[DFT-r2SCAN] Co3Ga7 (Im-3m): crystal density = 7.52 g cm⁻³, formation energy with respect to competing phases = 105 meV per atom, crystal binding energy relative to isolated atoms = 3.50 eV per atom, density of states at the Fermi energy = 0.43 per eV per atom
[DFT-r2SCAN] CoPd2 (I41/amd): crystal density = 10.80 g cm⁻³, formation energy with respect to competing phases = 42 meV per atom, crystal binding energy relative to isolated atoms = 4.29 eV per atom, density of states at the Fermi energy = 0.71 per eV per atom
[DFT-r2SCAN] Cu2ZnSiSe4 (copper zinc silicon selenide) (Pmn21): net magnetic moment μ = 0.00 μB per atom
[r2SCAN+U] SrCrO(BO3) (Pnma) (remark: the magnetic order is undecided): maximum local moment m_max = 2.37 Bohr magnetons, magnetization = 0.00 T, E(lowest non-FM order) − E(FM) = 0.0 meV per magnetic atom
[optB86b-vdW] Y3Ge2 (P4/mbm): density of states at the Fermi energy = 0.89 per eV per atom
[DFT-r2SCAN] Ca3SnTe4 (R-3m), (0001) surface: VBM depth below vacuum = 4.91 eV
[DFT-r2SCAN] Zn(N3)2 (zinc azide) (C2): average volume per atom = 14.1 A^3/atom
[DFT-r2SCAN] Al3NiZr2 (R-3m): average volume per atom = 16.6 A^3/atom
[DD-RSH-CAM with spin-orbit coupling] ordered Zr0.5Ti0.5O2 (P21212): computed band gap Eg = 5.37 eV [expt.: Zr0.5Ti0.5O2 (alloy, Pbcn): band gap 3.65 eV (diffuse reflectance at room temperature)]
[Boltzmann equation in PBEsol] O6Pd3Sr (Cmmm), temperature: 300 (remark: without scattering by electrons): average lattice thermal conductivity at room temperature from the Boltzmann transport equation (PBEsol) = 28.52 W/mK, lattice thermal conductivity along the least conductive direction at room temperature (BTE, PBEsol) = 27.11 W/mK, ratio of highest to lowest directional lattice thermal conductivity at room temperature from the Boltzmann transport equation with PBEsol = 1.10
[r2SCAN+rVV10] SbSc2Te(10-14) surface (R-3m): surface energy γ = 0.65 J/m2
[DFT-HSE06] FNbO4Zr (P2221): formation energy from the elements = -3.21 eV per atom
[HSE06 with independent particles] Ti2GeO6 (P-31m): HSE06 Abbe number = 19.9, ε∞ (HSE06-IPA) = 5.12, absorption coefficient α at λ = 193 nm from the HSE06 band structure = 66.37 per μm
[r2SCAN+rVV10] ClHMgS (P63mc): crystal density = 2.08 g cm⁻³, formation energy with respect to competing phases = 46 meV per atom, crystal binding energy relative to isolated atoms = 3.43 eV per atom
[r2SCAN+rVV10] CdInSbTe (Pmn21): net magnetic moment μ = 0.00 μB per atom
[DFT-r2SCAN] W2Si (Fddd): shear modulus = 162 GPa, Young modulus = 412 GPa
[DFT-r2SCAN] Hf3NbC2N2 (R-3m): net magnetic moment μ = 0.00 μB per atom
[DFT-r2SCAN] Se3Zr2 (C2/m): net magnetic moment μ = 0.00 μB per atom
[DFT-r2SCAN] HfSc (P-6m2): spread of SC gap Δ(k) over the FS, r2SCAN = 71 %, r2SCAN superconducting coherence length in the clean limit = 101 nm, defect-free London length λL with the r2SCAN functional = 70 nm, λ⟨ω²⟩ (r2SCAN) = 174 meV², logarithmic average phonon frequency ω_log in r2SCAN = 14.1 meV, clean-limit depairing current density = 20.1 MA/cm²
[Boltzmann equation in r2SCAN, with Ta's mass set to 49] wolframite InTaO4 (P2/c), temperature: 300, grain: 20, mass of: Ta, mass: 49.0: relative coherence contribution to the lattice thermal conductivity at room temperature (BTE, r2SCAN, one element's mass changed) = 2.97 %, four-phonon contribution to the total scattering rate of heat-carrying phonons at room temperature with one element's mass modified (BTE, r2SCAN) = 3.6 %, κ-weighted median phonon MFP at room temperature with mass substitution on one element (Boltzmann transport, r2SCAN meta-GGA) = 54.8 nm, lattice thermal conductivity along the a axis at room temperature from the Boltzmann transport equation in r2SCAN with the atomic mass of one element changed = 11.62 W/mK, phonon thermal conductivity along the b axis at room temperature from r²SCAN Boltzmann transport calculations with the mass of one atomic species modified = 8.61 W/mK, c-axis lattice thermal conductivity at room temperature from the Boltzmann transport equation in r2SCAN with the atomic mass of one element altered = 14.34 W/mK
[G0W0 with spin-orbit coupling] AsInTeZn (R3m): computed band gap Eg = 0.86 eV
[G0W0@r2SCAN] BaIn4Te7 (Pmn21): onset energy of fast electron-initiated impact ionization (G0W0) = 5.29 eV, one-shot GW band gap adopted for the impact-ionization rate calculation = 1.90 eV, G0W0 onset energy for rapid impact ionization by hot holes = 3.8 eV, one-shot GW lifetime of electrons 15 eV above the bottom of the conduction band = 0.52 fs
[DFT-r2SCAN] In8PdSc2 (P4/mmm): crystal density = 7.52 g cm⁻³, formation energy with respect to competing phases = 8 meV per atom, crystal binding energy relative to isolated atoms = 3.27 eV per atom, density of states at the Fermi energy = 0.38 per eV per atom
[r2SCAN+U, with PBEsol+U's ε∞] In3VO6 (R-3): highest zone-centre phonon wavenumber with the longitudinal-optical (LO) correction = 663 cm-1, maximum refractive index n over all polarization directions = 2.32